Computed values

We ran r2SCAN on Sr11PbV24O72 (space group Pm, no. 6) and found that its V/N is 12.5 Å^3/atom.
When Zr3Al4C6 (space group R-3m, no. 166) is calculated with r2SCAN, the V/N is 12.2 Å^3/atom. Measurements on Zr3Al4C6 (R3m) find a volume of 11.97 Å³/atom (diffraction).
We ran r2SCAN on Ta5Ga3B (space group P63/mcm, no. 193) and found that its V/N is 15.3 Å^3/atom.
We ran r2SCAN+rVV10 on Cr7(PO4)6 (space group P-1, no. 2) and found that its V/N is 10.8 Å^3/atom.
We ran r2SCANh on cubic In2Ge2O7 and found that its V/N is 10.4 Å^3/atom. Experiment gives In2Ge2O7 (C2/m) a volume of 12.54 Å³/atom (diffraction).
When ZnAlAsSe (space group Pmm2, no. 25) is calculated with HSE06, the V/N is 23.1 Å^3/atom.
We ran r2SCAN on GdCu3Al2 (space group Cmmm, no. 65) and found that its V/N is 15.8 Å^3/atom.
When CdI2-type HfTe2 is calculated with r2SCAN+rVV10, the V/N is 30.9 Å^3/atom.
When Na2ZnGeO4 (space group Pc, no. 7) is calculated with HSE06, the V/N is 13.4 Å^3/atom. Measurements on Na2ZnGeO4 (Pc) find a volume of 13.26 Å³/atom (diffraction).
When V2Mn4Al3 (space group I4/mmm, no. 139) is calculated with r2SCAN, the V/N is 13.8 Å^3/atom.
When Mg3Ag6In (space group P21/m, no. 11) is calculated with r2SCAN, the V/N is 18.1 Å^3/atom.
We ran HSE06+D3 on CuHg2GaTe4 (space group I-42m, no. 121) and found that its V/N is 29.7 Å^3/atom.
When alpha-quartz SiO2 (space group P3121) is calculated with r2SCAN, the V/N is 12.7 Å^3/atom. In experiments on it, the volume is 12.54 Å³/atom (diffraction).
We ran r2SCAN+U on Li2FeAlO4 (space group C2221, no. 20) and found that its V/N is 11.0 Å^3/atom.
We ran r2SCAN on K2Cd2O3 (space group P21/c, no. 14) and found that its V/N is 18.2 Å^3/atom. As measured, it has a volume of 18.24 Å³/atom (diffraction).
We ran r2SCAN on CaAl2Si2 (space group P-3m1) and found that its V/N is 21.0 Å^3/atom. When it is measured, the volume is 21.11 Å³/atom (diffraction).